First-principles data

PBE gives the monoclinic ordered Ge0.4Si0.6 (110) surface in C2/m (hydrogen-terminated film, 7.7 Å thick) an electron affinity of 3.32 eV. LDA predicts that a free-standing 2D crystal of monoclinic ordered MoTe1.5S0.5 in Cm (1-layer-thick film) (remark: doubtful) has an electron affinity of 4.43 eV. PW91 predicts that the hexagonal TiSiC2 (11-20) surface in P6_3mc (thickness t = 4.8 Å) has an electron affinity of 4.05 eV. LDA predicts that the cubic ordered Sn0.5Ge0.5 (110) surface in F-43m (hydrogen-terminated film, 4.4 Å thick) has an electron affinity of 3.56 eV. PBE predicts that the monoclinic indium germanate (110) surface (thickness t = 5.3 Å) has an electron affinity of 5.84 eV. rev-vdW-DF2 gives a sheet of NiTiCl6 in R3 (2 layers) an electron affinity of 5.83 eV. Measurements on HfO2 (phase not stated) find an electron affinity of 2.5 eV. PBE predicts that the t-hafnia (100) surface (thickness t = 10.8 Å) (remark: doubtful: the cells may differ in a second way, such as a distortion that only some of them made, so their differences needn't come from the stated change) has an electron affinity of 1.96 eV. PBE+D3(BJ) gives a free-standing 2D crystal of rhombohedral BiSbTe3 in R3m (1-layer-thick film) an electron affinity of 4.23 eV. PBEsol gives the rhombohedral ordered CdS0.4Se0.2Te0.4 (11-20) surface in R3m (thickness t = 4.3 Å) an electron affinity of 3.67 eV. r2SCAN predicts that the tetragonal ordered ZnSe0.5Te0.25S0.25 (100) surface in I-42m (thickness t = 8.5 Å) has an electron affinity of 3.83 eV. PBEsol predicts that the orthorhombic ordered GaP0.4As0.6 (100) surface in Imm2 (thickness t = 3.9 Å) (remark: doubtful: the k-points may have missed a band edge, or a crossing of bands) has an electron affinity of 3.72 eV. PBEsol gives the tetragonal sodium cadmium tin sulfide Na2CdSnS4 (001) surface in I-42m (thickness t = 16.4 Å) an electron affinity of 5.61 eV. r2SCAN predicts that the trigonal gallium aluminum indium nitride Ga3AlIn2N6 (10-10) surface in P31m (thickness t = 9.9 Å) has an electron affinity of 3.98 eV. HSE06@PBE predicts that the beta-NaFeO2-type magnesium silicon nitride (100) surface (thickness t = 13.3 Å) has an electron affinity of 2.22 eV. PBEsol gives the orthorhombic cesium lead bromide (010) surface (thickness t = 6.8 Å) an electron affinity of 2.43 eV. When the (110) surface of InP (F-43m) is measured, the electron affinity is 4.4 eV ((110) face, derived from the photoelectric threshold). r2SCAN predicts that the (110) surface of zinc-blende InP in F-43m (6.3 Å film) has an electron affinity of 4.49 eV. HSE06@PBE predicts that the perovskite sodium zinc fluoride (001) surface (thickness t = 8.1 Å) has an electron affinity of 3.13 eV. r2SCAN gives the (11-20) surface of SrGaAl2As in P3m1 (8.5 Å film) an electron affinity of 3.20 eV. RPBE gives a free-standing 2D crystal of BSb (boron antimonide) an electron affinity of 3.95 eV. LDA predicts that a free-standing 2D crystal of orthorhombic ordered GeS0.5Se0.5 in Pmc2_1 (3L) (remark: doubtful) has an electron affinity of 3.93 eV. In the lab, InSe (layered, R3m) shows an electron affinity of 4.45 eV (few layers). HSE06@PBE gives a free-standing 2D crystal of β-indium monoselenide (1-layer-thick film) an electron affinity of 4.13 eV. PBE predicts that the (11-20) surface of Hg2SeTe in P3m1 (4.6 Å film) has an electron affinity of 3.87 eV. PBE gives the thortveitite-type magnesium pyroarsenate (110) surface in C2/m (thickness t = 5.2 Å) an electron affinity of 4.36 eV. PBE predicts that the (100) surface of LaCuOS in P4/nmm (8.0 Å film) has an electron affinity of 2.30 eV. When SiO2 (phase not stated) is measured, the electron affinity is 0.9 eV. PBE predicts that the (100) surface of stishovite (SiO2) in P42/mnm (10.6 Å film) has an electron affinity of 4.03 eV. HSE06@PBE predicts that the point defect v_Pt (q = 0) in a sheet of PtS2 (platinum disulfide) (supercell of 36 atoms at an in-plane biaxial strain of +2%) has an electron affinity of 4.79 eV. When CdS (P63mc) is measured, the electron affinity is 4.8 eV (single crystal, photoemission). PBE predicts that the (10-10) surface of greenockite (cadmium sulphide) (thickness t = 14.6 Å) has an electron affinity of 4.62 eV. HSE06 gives the (11-20) surface of ZrSiC2 in P3m1 (6.6 Å film) (remark: doubtful: the cells may differ in a second way, such as a distortion that only some of them made, so their differences needn't come from the stated change) an electron affinity of 2.72 eV. PBEsol+D3 gives the potassium nitrate phase IV (010) surface in Pnma (thickness t = 7.9 Å) an electron affinity of 3.53 eV. PBEsol predicts that the tetragonal rubidium copper telluride RbCuTe (100) surface in P4/nmm (thickness t = 7.1 Å) has an electron affinity of 2.15 eV. PBE predicts that the cubic calcium osmium hydride Ca2OsH6 (111) surface in Fm-3m (thickness t = 4.1 Å) has an electron affinity of 1.17 eV. HSE06@PBE gives the orthorhombic lithium silver aluminum nitride Li2AgAlN2 (100) surface in Pmn2_1 (thickness t = 8.0 Å) (remark: doubtful: the cells may differ in a second way, such as a distortion that only some of them made, so their differences needn't come from the stated change) an electron affinity of 2.21 eV.